DFT results

Compound  Space group  System  Functional  Remark  Result  experiment
MgYTl  P-62m, #189  (10-10) slab, 13.1-Å-thick slab  r2SCAN meta-GGA  -  work function 3.50 eV  -
wurtzite InN  -  -  HSE06 hybrid DFT  -  calculated band gap 0.56 eV  band gap = 0.68 eV (300 K, direct)
beta-Sn3N4  -  (0001) slab, 3.4-Å-thick slab  DFT (PBEsol)  -  surface energy 0.90 J/m²  -
ferroelectric LiTaO3  -  W_Ta center, 1/8 substitution  DFT (PBE)  doubtful: it includes the strain energy of another functional's geometry  substitution energy 3.47 eV  -
AlB3P2As2  R3m, #160  (11-20) slab, 8.5-Å-thick slab  DFT-LDA  -  electron affinity 4.99 eV  -
As2Se3  C2/m, #12  S_Se center (site 1 of 3), 1/18 substitution  PBE+D3(BJ)  -  lattice constant a 13.21 Å; lattice constant b 3.730 Å; lattice constant c 9.276 Å; mean distance from the doped site to its 3 nearest neighbours 2.507 Å; change in volume per atom -0.625 %  -
Ti3MoN2  Imm2, #44  (010) slab, 8.3-Å-thick slab  DFT (PBEsol)  -  surface energy 2.11 J/m²  -
SnSiGe2  P-4m2, #115  Ga_Sn center, 1/8 substitution  PET-MAD-S 1.6 (machine-learned potential)  -  substitution energy -0.43 eV  -
Nb2VCN2  I4/mmm, #139  (110) slab, 8.6-Å-thick slab  DFT (PBEsol)  -  surface energy 1.42 J/m²  -
Ga2CS  R3m  As substituting for S, 1 in 7  DFT-LDA  -  calculated widest gap near the Fermi level 0.999 eV; calculated gap between filled and empty levels 0.000 eV  -
MoSe2  P63/mmc  Fe substituting for Mo, under -3% of biaxial strain in the (0001) plane, 1 in 8  PBE+D3(BJ)  -  lattice constant a 3.180 Å; lattice constant c 12.84 Å; mean distance from the doped site to its 6 nearest neighbours 2.445 Å; change in volume per atom -0.297 %  -
VMn7N2  P4/mmm, #123  -  DFT-LDA  doubtful  calculated band gap 0.00 eV  -
elpasolite Cs2AgInCl6  -  -  DFT (PBEsol)  doubtful  mean electronic relative permittivity 4.008  -
CuAl3  C2/m, #12  Cu_Al^{0} center (next to 9 Al and 3 Cu), simulation box of 48 atoms  DFT-LDA  -  density of states within about 0.4 eV of the Fermi level 0.332 states/eV per atom  -
GeTe  -  slab model of the (11-20) surface, thickness ≈ 13 Å, Sn substituted for the outermost Ge  DFT-LDA  -  electron affinity 4.19 eV  -
Ge4TeSe3  -  sheet  SCAN  doubtful: it includes the strain energy of another functional's geometry  energy of mixing from GeSe and GeTe as such sheets 7.936 meV/atom  -
perovskite KNiF3  Pm-3m, #221  -  DFT-LDA  -  calculated widest gap near the Fermi level 1.050 eV; calculated gap between filled and empty levels 1.050 eV  band gap = 6.2 eV (cubic perovskite, approximate value)
InGaAl2Sb4  Cm, #8  (010) slab, 4.4-Å-thick slab  r2SCAN meta-GGA  -  ionization potential 5.20 eV  -
Ge3C2S2  P3, #143  As_S center (3-fold site), 1/8 substitution  DFT-LDA  -  density of states within about 0.4 eV of the Fermi level 0.089 states/eV per atom  -
TaMo3Se8  Cm, #8  isolated sheet, 1 ML  r²SCAN+D3(BJ)  -  cleavage energy 0.48 J/m²  -
C49 TiSi2  Cmcm  (100) surface, 5.3 Å film  r2SCAN meta-GGA  -  density of states within about 0.2 eV of the Fermi level 0.843 states/eV per atom  -
hexagonal MgB2  -  (11-20) slab, 10.6-Å-thick slab  DFT-LDA  -  calculated band gap 0.00 eV  bulk MgB2 (P6/mmm): band gap = 0 eV (a metal, no gap)
CaMoO4  I41/a, #88  (001) slab, 5.5-Å-thick slab  HSE06 hybrid DFT  -  electron affinity 3.19 eV  -
AlGa2N3  Cmc21  -  DFT (PBEsol)  -  volume 11.1 Å³ per atom  -